First-principles data

With GGA-PBE, we obtain for TiWN (space group P3m1) a volume of 12 Å³/atom.
Calculations on N6 Sc5 Y1 (space group P2/m) with GGA-PBE yield a volume of 12 Å³/atom.
With PET-OMat-S (machine-learned potential), we obtain for Rh a volume of 14 Å³/atom. In experiments on it, the volume is 13.75 Å³/atom (diffraction).
Calculations on Si1 Ti1 (space group Cmmm) with GGA-PBE yield a volume of 15 Å³/atom.
With MACE-MPA-0 (machine-learned potential), we obtain for Al1 Ga1 O5 Si1 (space group Pc) a volume of 12 Å³/atom.
With PET-OMat-S (machine-learned potential), we obtain for Pb2 S1 Sn1 Te2 (space group Cm) a volume of 32 Å³/atom.
Calculations on Al1 B1 N1 P1 (space group P-6m2) with PBE+D3(BJ) yield a volume of 14 Å³/atom.
With MACE-MPA-0 (machine-learned potential), we obtain for Ge1 Si3 Zr2 (space group Pm) a volume of 17 Å³/atom.
Calculations on Fe1 Mn1 Ni9 Pt1 (space group Amm2) with GGA-PBEsol yield a volume of 11 Å³/atom.
With LDA, we obtain for Ge1 O2 (space group P6_3/mmc) a volume of 20 Å³/atom. Experiment gives Ge1 O2 (P42/mnm) a volume of 9.21 Å³/atom (diffraction).
Calculations on Mo1 N2 Nb1 (space group P3m1) with r²SCAN yield a volume of 10 Å³/atom.
With LDA, we obtain for r-BN a volume of 8 Å³/atom. In the lab, BN (F-43m) shows a volume of 5.91 Å³/atom (diffraction).
With LDA, we obtain for CuS2 (space group Pa-3) a volume of 15 Å³/atom. Experimentally, it has a volume of 16.17 Å³/atom (diffraction).
Calculations on Al2 Ni1 Ru1 (space group P4/mmm) with GGA-PBEsol yield a volume of 13 Å³/atom.
With PBE+D3(BJ), we obtain for Sb2 Se3 (space group Pnma) a volume of 26 Å³/atom. In the lab, Sb2 Se3 (Pnma) shows a volume of 26.92 Å³/atom (diffraction).
With GGA-PBE, we obtain for MoGe2 (space group Pnma) a volume of 16 Å³/atom. In the lab, it shows a volume of 15.65 Å³/atom (diffraction).
With GGA-PBEsol, we obtain for Ge1 N4 Si2 (space group P2_1/m) a volume of 11 Å³/atom.
With PET-OMat-S (machine-learned potential), we obtain for C1 Mo1 W1 (space group P2_12_12) a volume of 13 Å³/atom.
With MACE-MPA-0 (machine-learned potential), we obtain for C2 Li1 Na3 O6 (space group Cm) a volume of 12 Å³/atom.
With optB88-vdW, we obtain for fcc Y a volume of 31 Å³/atom. Measurements on Y (P63/mmc) find a volume of 33.79 Å³/atom (diffraction).
Calculations on Al1 Ga1 Sn6 Zr10 (space group P-31m) with r²SCAN yield a volume of 21 Å³/atom.
With MACE-MPA-0 (machine-learned potential), we obtain for AsTe (space group P63/mmc) a volume of 26 Å³/atom.
Calculations on Ge1 O4 Si1 (space group C222_1) with LDA yield a volume of 13 Å³/atom.
Calculations on Cd1 Mg1 S1 Se1 (space group P3m1) with SevenNet-0 (machine-learned potential) yield a volume of 26 Å³/atom.